Computed values

monoclinic dirubidium tungstate (C2/m, #12)
functional: HSEsol
volume per atom: 20.0 A^3/atom
experiment: volume = 20.38 Å³/atom (diffraction)

AgSiBS4 (I-4)
functional: r2SCAN
net magnetic moment μ: 0.00 μB/atom

tetragonal Au3Cd (I4/mmm, #139)
functional: r2SCAN
formation energy per atom: -0.16 eV/atom

MnCoB (Pmma)
functional: r2SCAN
volume per atom: 9.6 A^3/atom

trigonal VReCl6 (P31m, #157)
functional: r²SCAN+U+rVV10
site magnetic moment (max.): 2.20 μB
magnetization: 0.00 T
energy of the lowest non-ferromagnetic order relative to the ferromagnetic state: -134 meV per magnetic atom

In2Sn7 (R-3m), compare: mixture
functional: RPBE against the same mixture
ΔE_RPBE vs. competing-phase mixture: 74 meV atom⁻¹

cubic caesium hexafluorogermanate (Fm-3m, #225)
functional: PBE
formation energy per atom: -2.77 eV/atom

monoclinic scandium carbodiimide (C2/m, #12)
functional: PBE
calculated smallest direct band-gap energy Eg,dir: 3.05 eV

orthorhombic zinc selenite (Pnma, #62)
functional: HSE06
calculated band gap Eg: 5.15 eV

tetragonal MnI2Cl4 (I-4, #82)
functional: r²SCAN+U
net magnetic moment μ: 0.00 μB/atom

rhombohedral Hf3N3SeCl (R3m, #160)
functional: r²SCAN+rVV10
E_exf: 16.4 meV Å⁻²

triclinic CsNa3Th2F12 (P-1, #2)
functional: r2SCAN
volume per atom: 16.5 A^3/atom

orthorhombic W2CoB2 (Immm, #71), non-spin-polarized
functional: r2SCAN
calculated band gap Eg: 0.00 eV

orthorhombic boric oxide (Pbcn, #60)
functional: r2SCAN
density ρ: 3.09 g/cm^3
formation energy with respect to competing phases: 23 meV atom⁻¹
cohesion energy: 6.70 eV/atom
experiment: B2O3 (amorphous, glass): density = 1.83 g/cm³ (water-free reference density); B2O3 (phase not stated): cohesive energy = 3145.7 kJ/mol, or 6.5206 eV per atom (298.15 K, enthalpy of atomisation at 298 K)

Hg3B4O8 (P-1)
functional: r²SCAN+rVV10
rigidity modulus: 19 GPa
elastic modulus: 49 GPa

monoclinic KPtSbTe4 (P2/m, #10), non-spin-polarized
functional: r2SCAN
density ρ: 5.86 g/cm^3
cohesion energy: 3.02 eV/atom
density of states at the Fermi level: 0.11 per eV per atom

cubic Cs2BaCaCl6 (Fm-3m, #225)
functional: r²SCAN+rVV10
net magnetic moment μ: 0.00 μB/atom

monoclinic calcium bromide iodide (P21/c, #14)
functional: PBE
density ρ: 3.15 g/cm^3
formation energy with respect to competing phases: 0 meV atom⁻¹
cohesion energy: 3.39 eV/atom

monoclinic Ca2(OH)4·3H2O (C2, #5)
functional: r2SCAN
formation energy per atom: -1.54 eV/atom

hexagonal LaHg3 (P63/mmc, #194)
functional: r2SCAN
formation energy per atom: -0.51 eV/atom

tetragonal La3B12O2 (I4/mmm, #139)
functional: PBE
volume per atom: 11.7 A^3/atom

hexagonal WRe2OsN (P63mc, #186)
functional: r2SCAN
incompressibility: 400 GPa

triclinic LiMnO(PO4) (P-1, #2)
functional: r²SCAN+U
net magnetic moment μ: 0.00 μB/atom

orthorhombic HgAl2CrF8 (Cmmm, #65)
functional: HSE06
volume per atom: 15.3 A^3/atom

TlAl2TeBr5 (Pm)
functional: r2SCAN
ε∞ (r2SCAN): 3.55

orthorhombic ThTeCl2 (Cmc21, #36)
functional: r²SCAN+rVV10
formation energy per atom: -2.08 eV/atom

monoclinic ZnNi3CoO4(PO4) (Cm, #8)
functional: r2SCAN
energy separation between spin-up and spin-down conduction band minima: 1.27 eV

tetragonal CsCdTl3 (I4mm, #107)
functional: r2SCAN
volume per atom: 35.6 A^3/atom

rhombohedral KLaRu2O6 (R32, #155)
functional: r2SCAN
volume per atom: 12.1 A^3/atom

cubic ordered Rb0.5Li0.5F (Fd-3m, #227)
functional: PBE
volume per atom: 17.6 A^3/atom
experiment: Rb0.5Li0.5F (C2/c): volume = 15.92 Å³/atom (diffraction)

ilmenite-type manganese metastannate
functional: r2SCAN
net magnetic moment μ: 0.00 μB/atom

Rb3Pd4F12 (P4/mmm)
functional: r2SCAN
density ρ: 4.99 g/cm^3
formation energy with respect to competing phases: 27 meV atom⁻¹
cohesion energy: 3.53 eV/atom